First-principles data

According to r²SCAN, Ge2Si2Sn in C2/m has a mean atomic volume of 23.7 Å3/atom. At the r2SCAN+rVV10 level, rhombohedral Ni3Se2 in R32 shows a mean atomic volume of 14.7 Å3/atom. Experiment gives it a volume of 15.22 Å³/atom (diffraction). According to HSE, the (100) surface of Hg3ZnSe4 in I-42m (9.0 Å film) has an electron affinity χ of 4.97 eV. At the HSE06+D3 level, an isolated sheet of GaGeSbSe in P3m1 (2 layers) shows a calculated smallest direct gap of 1.132 eV and a hole effective mass (harmonic mean over directions) of 0.147 mₑ.